{"formula": "ordered Mg0.5Zn0.5SnSe1.5Te0.5", "sg": "Cm, #8", "xc": "HSE12s", "V/N [Å³/atom]": 28.0}
{"formula": "barium tantalum niobium oxide BaTaNbO6", "sg": "Cm, #8", "case": "+0.75% strain applied along the [001] axis", "xc": "r²SCAN+SOC", "V/N [Å³/atom]": 15.8}
{"formula": "intermetallic TaTiWMo", "sg": "F-43m, #216", "xc": "DFT-r2SCAN", "V/N [Å³/atom]": 16.3}
{"formula": "intermetallic Ti4TaCo3", "sg": "P4/mmm, #123", "xc": "r²SCAN+rVV10", "V/N [Å³/atom]": 13.9}
{"formula": "Li2ScTlS2Se2", "sg": "P1", "case": "-0.75% uniaxial strain along [010]", "xc": "DFT-HSE06", "V/N [Å³/atom]": 25.0}
{"formula": "zinc-blende BeS", "sg": "F-43m", "case": "-0.5% biaxial strain in the (111) plane", "xc": "optPBE-vdW", "V/N [Å³/atom]": 14.5}
{"formula": "intermetallic LuAlSn", "sg": "P-6m2, #187", "xc": "SCAN", "V/N [Å³/atom]": 21.8}
{"formula": "intermetallic Mg2CdSc6Zn3", "sg": "Cmmm, #65", "xc": "PET-OMat-S (machine-learned potential)", "V/N [Å³/atom]": 20.8}
{"formula": "titanium boride TiB2", "sg": "I41/amd, #141", "xc": "vdW-DF3-opt2", "V/N [Å³/atom]": 8.4, "measured": "TiB2 (P6/mmm): volume 8.59 Å³/atom (diffraction)"}
{"formula": "calcium oxide CaO2", "sg": "C2/c, #15", "xc": "AM05", "V/N [Å³/atom]": 12.3}
{"formula": "cobalt tin fluoride CoSnF6", "sg": "R-3, #148", "xc": "PET-OMat-S (machine-learned potential)", "V/N [Å³/atom]": 14.5, "measured": "volume 13.65 Å³/atom (diffraction)"}
{"formula": "Pb2Zn3S3Se2", "sg": "R3m, #160", "xc": "PET-MAD-S 1.6 (machine-learned potential)", "V/N [Å³/atom]": 25.8}
{"formula": "lead fluoride PbF2", "sg": "Fm-3m, #225", "xc": "DFT-r2SCAN", "V/N [Å³/atom]": 17.3, "measured": "volume 17.38 Å³/atom (diffraction)"}
{"formula": "intermetallic Ti2IrAl5", "sg": "C222, #21", "xc": "DFT-PBEsol", "V/N [Å³/atom]": 15.0}
{"formula": "ordered Sn0.6Si0.2Ge0.2", "sg": "R3m, #160", "xc": "DFT-PBEsol", "V/N [Å³/atom]": 29.1}
{"formula": "Cr2CP2", "sg": "R-3m, #166", "xc": "vdW-DF3-opt2", "V/N [Å³/atom]": 10.9}
{"formula": "aluminum indium tungsten oxide AlInWO6", "sg": "P312, #149", "case": "biaxial ε_∥ = +1%, (10-10) plane", "xc": "DFT-PBEsol", "V/N [Å³/atom]": 10.6}
{"formula": "intermetallic CaYPd4Zn2", "sg": "P-6m2, #187", "xc": "MACE-MPA-0 (machine-learned potential)", "V/N [Å³/atom]": 19.4}
{"formula": "NaCl-type SrO", "case": "+1% strain applied along the [110] axis", "xc": "DFT-r2SCAN", "V/N [Å³/atom]": 17.4, "measured": "unstrained SrO (Fm-3m): volume 17.18 Å³/atom (diffraction)"}
{"formula": "ordered Cd0.5Hg0.5Se0.5Te0.5", "sg": "Pm, #6", "case": "-0.8% strain applied along the [001] axis", "xc": "N12", "V/N [Å³/atom]": 31.9}
{"formula": "ordered KTe0.5Se1.5", "sg": "Cc, #9", "xc": "DFT-PBEsol", "V/N [Å³/atom]": 33.3}
{"formula": "beryllium copper tin telluride BeCu2SnTe4", "sg": "I-4, #82", "xc": "MACE-MPA-0 (machine-learned potential)", "V/N [Å³/atom]": 27.8}
{"formula": "Hf2TiCoV4Ge4", "sg": "Amm2, #38", "case": "under an applied pressure of 10 GPa", "xc": "SG4", "V/N [Å³/atom]": 14.4}
{"formula": "IrRu3", "sg": "Pmmm", "xc": "DFT-HSE06", "V/N [Å³/atom]": 13.4}